- c-BN, (110) face, 5.1 Å slab: GGA-PBE valence band maximum below the vacuum level 6.5 eV
- hexagonal WO3 (space group No. 191), (11-20) face, 12.3 Å slab: HSE06 valence band maximum below the vacuum level 8.1 eV
- rhombohedral MgCdSSe (space group No. 160), (11-20) face, 4.2 Å slab: LDA valence band maximum below the vacuum level 6.4 eV
- GeS (space group R3m), (11-20) surface, 9.4 Å film: HSE06@PBE valence band maximum below the vacuum level 5.0 eV; vs experiment: GeS (orthorhombic (GeS-type, Pnma)): ionisation energy = 5.7 eV (photoemission)
- orthorhombic Al2GaP2As (space group No. 44), (010) face, 3.9 Å slab: r2SCAN+D3(BJ) valence band maximum below the vacuum level 5.8 eV
- rhombohedral Al4C3 (space group No. 166), (11-20) face, 5.0 Å slab: LDA valence band maximum below the vacuum level 4.7 eV
- 3R-MoS2 (space group R3m), sheet, 4 layers: LDA (remark: doubtful) valence band maximum below the vacuum level 5.3 eV; vs experiment: MoS2 (2H monolayer, P63/mmc): ionisation energy = 6.02 eV (monolayer, UPS)
- monoclinic CdSe2O5 (space group No. 15), (001) face, 13.1 Å slab: GGA-PBEsol valence band maximum below the vacuum level 6.6 eV
- brookite (TiO2), (010) face, 4.6 Å slab: GGA-PBE valence band maximum below the vacuum level 8.1 eV; vs experiment: TiO2 (phase not stated): ionisation energy = 7.3 eV
- monoclinic Al4GeO8 (space group No. 12), (001) face, 7.6 Å slab: HSE06@PBE valence band maximum below the vacuum level 7.9 eV
- monoclinic TiZrP2Cl2 (space group No. 6), two-dimensional crystal, number of layers: 1: rVV10 (remark: doubtful) valence band maximum below the vacuum level 6.5 eV
- wurtzite InP, (11-20) face, 6.3 Å slab: r²SCAN valence band maximum below the vacuum level 5.7 eV; vs experiment: InP (F-43m): ionisation energy = 5.7 eV (photoemission threshold)
- hexagonal Rb2CO3 (space group No. 193), (10-11) face, 6.1 Å slab: r²SCAN valence band maximum below the vacuum level 3.4 eV
- 2H-WTe2, two-dimensional crystal, 2L: optB86b-vdW valence band maximum below the vacuum level 4.8 eV
- tetragonal NbMnO4 (space group No. 119), (100) face, 7.9 Å slab: GGA-PBE valence band maximum below the vacuum level 5.7 eV
- 4H-PbI2 (space group No. 186), two-dimensional crystal, 2L: HSE06@PBE valence band maximum below the vacuum level 6.7 eV
- monoclinic As2Se3 (space group No. 12), two-dimensional crystal, number of layers: 1: HSE06 valence band maximum below the vacuum level 5.5 eV
- monoclinic Al6P3As2Sb (space group No. 5), (100) face, 18.0 Å slab: HSE03 valence band maximum below the vacuum level 5.6 eV
- trigonal CdHgSTe (space group No. 156), (11-20) face, 4.4 Å slab: WC valence band maximum below the vacuum level 5.5 eV
- pyrite-type OsSe2, (001) face, 8.9 Å slab: GGA-PBE valence band maximum below the vacuum level 4.7 eV
- trigonal AlIn3N4 (space group No. 156), (11-20) face, 3.4 Å slab: HSE06@PBE valence band maximum below the vacuum level 6.3 eV
- trigonal AlGaPAs (space group No. 156), (11-20) face, 3.9 Å slab: LDA valence band maximum below the vacuum level 5.8 eV
- W2S3Se (space group Cm), sheet, 2 layers: rev-vdW-DF2 valence band maximum below the vacuum level 5.1 eV
- rutile GeO2, (101) face, 7.3 Å slab: r²SCAN valence band maximum below the vacuum level 7.6 eV
- CuPt-ordered Ga2AsSb (space group No. 160), (11-20) face, 6.2 Å slab: revPBE valence band maximum below the vacuum level 4.5 eV
- M'-TaYO4, (010) face, 16.3 Å slab: HSE06@PBE valence band maximum below the vacuum level 8.9 eV
- rhombohedral AlScO3 (space group No. 161), (11-20) face, 5.1 Å slab: GGA-PBE valence band maximum below the vacuum level 6.4 eV
- Mg2CdZnO4 (space group R3m), (11-20) surface, 4.7 Å film: GGA-PBE valence band maximum below the vacuum level 5.3 eV
- alpha-V2O5 (space group No. 59), (010) face, 17.3 Å slab: GGA-PBEsol valence band maximum below the vacuum level 6.6 eV
- rhombohedral Sb2Te3 (space group No. 166), two-dimensional crystal, 3L: HSE06 valence band maximum below the vacuum level 4.7 eV
- Hf2S2SeTe, sheet: HSE03 valence band maximum below the vacuum level 5.2 eV
- tetragonal Sn4PbSe5 (space group No. 139), (110) face, 12.0 Å slab: HSE03 valence band maximum below the vacuum level 4.3 eV